Computed values

BiNaH6 in R-3, no. 148, ε_biax = +0.75% in the (0001) plane by PBEsol (remark: doubtful) → electronic density of states near the Fermi level (within about 0.2 eV) 0.074 states/eV per atom
D022 Pd3V by LAK → net spin moment 0.2 μB/atom
ZrMoS4 in Cm by r²SCAN+rVV10 → electronic density of states near the Fermi level (within about 0.2 eV) 0.540 states/eV per atom
Re2S3Se in P3m1, no. 156 by PBEsol → electronic density of states near the Fermi level (within about 0.2 eV) 0.771 states/eV per atom
Al2CuAg in P-6m2, no. 187, ε_biax = +3% in the (10-10) plane by LDA → electronic density of states near the Fermi level (within about 0.2 eV) 0.268 states/eV per atom, avg. Fermi velocity vF 8.584 10⁵ m/s
MoW3O12 in P4, no. 75 by AM05 (remark: doubtful) → harmonic average of the effective mass of holes over crystal directions 1.732 m_0
oldhamite (CaS) by PBE+D3(BJ) → volume per atom 22 Å3/atom [experiment: volume 23.03 Å³/atom (diffraction)]
Hg5Se4Te in I-4m2, no. 119 by PBEsol → volume per atom 30 Å3/atom